DFT-r2SCAN gives Co2OsGe2As4 (P21/c) a shear elastic modulus of 101 GPa and a Young's modulus (Y) of 247 GPa. DFT-r2SCAN gives Ru3Zn (No. 11) a V/N of 13.6 A^3/atom. DFT-r2SCAN predicts that Rh2Sb (No. 225) has a V/N of 18.0 A^3/atom. Experiment gives Rh2Sb (Pnma) a volume of 15.89 Å³/atom (diffraction). r2SCAN+rVV10 gives Cs2NaAsO3 (No. 198) a total magnetic moment per atom of 0.00 μB/atom. DFT-r2SCAN gives Li2CaHf2N4 (No. 166) a formation energy with respect to competing phases of 0 meV atom⁻¹. DFT-r2SCAN predicts that ordered Mg0.2Zn0.8S (No. 31) has a density ρ of 3.83 g/cm3, a formation energy with respect to competing phases of 26 meV atom⁻¹ and a cohesive energy of the solid of 3.33 eV per atom. DFT-r2SCAN gives Ac2Te2O7 (No. 227) a V/N of 16.1 A^3/atom. r2SCAN+rVV10 gives MnC4O5N (No. 15) a V/N of 14.6 A^3/atom.